First-principles data

Rh$_{5}$Sc$_{4}$Y (space group P4/mmm) by r2SCAN → energy of formation -1.0 eV per atom
Au$_{2}$Pd$_{7}$Mn$_{2}$ (space group Imm2) by r2SCAN → energy of formation -0.2 eV per atom
AlNi$_{9}$La$_{2}$ (space group Cmmm) by r2SCAN → energy of formation -0.3 eV per atom [experiment: LaNi4.5Al0.5 (alloy, P6/mmm): formation enthalpy -191.8 kJ/mol (298.15 K, solution calorimetry in HCl)]
TaMn2Al5 (space group I4/mmm) by r2SCAN → energy of formation -0.3 eV per atom
BiLa$_{3}$S$_{6}$ (space group R$\bar{3}$) by r²SCAN+rVV10 → energy of formation -1.9 eV per atom
Zn$_{9}$ZrMg$_{2}$ (space group R$\bar{3}$m) by r2SCAN → energy of formation -0.2 eV per atom
CaTi2Rh3 (space group P4/mmm) by r2SCAN → energy of formation -0.7 eV per atom
C22H30CdCl2N10O6S2 (space group P-1) by r²SCAN+rVV10 → energy of formation -0.2 eV per atom
CrMgP$_{2}$O$_{7}$ (space group P$\bar{1}$) by r²SCAN+U → energy of formation -2.6 eV per atom
C$_{30}$H$_{40}$N$_{2}$O$_{2}$S$_{4}$ (space group P$\bar{1}$) by r²SCAN+rVV10 → energy of formation -0.1 eV per atom
Cr3P (space group Pm-3n) by r2SCAN → energy of formation -0.2 eV per atom [experiment: Cr3P (I-4): formation enthalpy -184.2 kJ/mol, or -0.4774 eV/atom (powder, 298.15 K, Knudsen effusion and DSC)]
CuAl2Se3S (space group P1) by r2SCAN → energy of formation -0.8 eV per atom
Al$_{2}$AuY$_{2}$ (space group C2/m) by r2SCAN → energy of formation -0.7 eV per atom
Sr2RhPt3Zn4 (space group P-4m2) by r2SCAN → energy of formation -0.7 eV per atom
Sn$_{2}$InLa$_{3}$ (space group Pnma) by r2SCAN → energy of formation -0.8 eV per atom
SnPd$_{2}$La$_{2}$ (space group Immm) by r2SCAN → energy of formation -1.0 eV per atom